Simulation summary

alpha-Ti [P63/mmc], -0.8% biaxial strain in the (0001) plane by EAM (force field) (remark: without LO-TO splitting) → highest Γ-point phonon frequency 289 cm⁻¹
TiO [P-62m] by MACE-MPA-0 (machine-learned potential) → mean atomic volume 10.3 Å^3/atom; vs measured: TiO (Fm-3m): volume = 9.11 Å³/atom (diffraction)
Nb6AlIn [Pm-3] by DFT-PBEsol → calculated E_g 0.00 eV
Pb2HfTiO6 [Pmm2], -1.2% biaxial strain in the (100) plane by DFT-PBE → calculated E_g^dir 2.452 eV
α-quartz SiO2 [P3_221, #154] by DFT-PBE → calculated E_g 5.85 eV; vs measured: band gap = 9.0 eV (quartz, approximate)
monoclinic AlBiO3 [C2/m, #12] by SevenNet-0 (machine-learned potential) → mean atomic volume 13.0 Å^3/atom
ordered SnS1.25Se0.75, two-dimensional (2D) nanosheet, uniaxially strained in-plane by +1%, normal to a shortest lattice vector by PET-OMAD-S (machine-learned potential) → strain energy 0.750 meV atom⁻¹, uniaxial membrane stress (negative in compression) 0.595 N/m
zinc-blende InP, +1% (001) biaxial strain by PBE+D4 → reciprocal of the direction-averaged inverse hole effective mass 0.109 m0, strain energy 1.320 meV atom⁻¹, average in-plane normal stress (+ tensile, − compressive) 0.826 GPa; vs measured: unstrained InP (F-43m): hole mass = 0.4 m_e (averaged)